DFT results

* SnHfV2S8 [P2/m], lattice fixed to that of SnHfNb2S8: rVV10 lowest zone-centre optic mode frequency (negative when imaginary) -148.9 cm-1
* CaSiN2 [I-42d], at 15 GPa: GGA-PBEsol atomic volume 10.8 Å³/atom [lab value: CaSiN2 (Pbca) at ambient pressure: volume = 12.11 Å³/atom (150 K, diffraction)]